Calculated properties

With HSEsol, we obtain for the (010) surface of Cu2CdGeSSe3 (Cm) (4.0 Å film) a calculated smallest valence-to-conduction band gap at the same k-point of 2.712 eV.
With HSE06, we obtain for the (010) surface of Mg2AgInS4 (Cm) (10.1 Å film) a calculated smallest valence-to-conduction band gap at the same k-point of 2.300 eV.
With HSE06, we obtain for a Cd2ZnS2Te(010) slab (Imm2) (d_slab = 8.4 Å) a calculated smallest valence-to-conduction band gap at the same k-point of 1.752 eV.
Calculations on the (110) face of Ba2Zr3O8 (barium zirconium oxide) (C2/m) (d_slab = 17.2 Å) with HSE06 yield a calculated smallest valence-to-conduction band gap at the same k-point of 5.246 eV.
With r2SCAN+D3(BJ), we obtain for a two-dimensional crystal of IrPS3Se (C2/m) (2 layers thick) a calculated smallest valence-to-conduction band gap at the same k-point of 1.754 eV.
Calculations on a ZrTi2SiO8(010) slab (Cmmm) (d_slab = 9.7 Å) with HISS yield a calculated smallest valence-to-conduction band gap at the same k-point of 3.518 eV.
With HSE06, we obtain for CuIrS2 (C2/m) a calculated smallest valence-to-conduction band gap at the same k-point of 1.806 eV.
Calculations on B2NP (Pmn21) with GW (G0W0 from PBEsol) yield a calculated smallest valence-to-conduction band gap at the same k-point of 1.380 eV.
With r2SCAN-L, we obtain for MgZnSi2O6 (C2/c) a calculated smallest valence-to-conduction band gap at the same k-point of 4.543 eV.
With HISS, we obtain for GeSSe (Pmm2) a calculated smallest valence-to-conduction band gap at the same k-point of 1.488 eV.
In experiments on bulk RbIO3 (R3m), the optical gap is 4.0 eV (at an unstated temperature). With HSE06, we obtain for the (100) surface of RbIO3 (Pmn21) (12.6 Å film) a calculated smallest valence-to-conduction band gap at the same k-point of 4.659 eV.
Calculations on the (110) surface of Rb4HfTe4 (I-42m) (15.7 Å film) with HSE06 yield a calculated smallest valence-to-conduction band gap at the same k-point of 3.024 eV.